r2SCAN+rVV10 gives a two-dimensional crystal of monoclinic ordered W₀.₅Mo₀.₅S₂ [Cm] (2 layers) a calculated smallest direct gap of 1.802 eV. In experiments on bulk W0.5Mo0.5S2 (alloy, P63/mmc), the smallest direct gap is 1.92 eV (80 K, reflectance). GGA-PBE predicts that trigonal Sn₂Pb₃Si₃ [P3m1] has a density of states within about 0.4 eV of the Fermi level of 0.151 states/eV per atom. r²SCAN gives a neutral V_Hf center (site 4 of 4) in trigonal Hf₄ZrNbN₆ [P3m1] (36-atom cell) a mean outward shift of the defect site's first shell of neighbours of 0.116 Å and a largest shift of a host atom of 0.240 Å. rSCAN predicts that the silicon-III (110) surface (9.3 Å film, hydrogen-capped) has an electron affinity of 3.96 eV.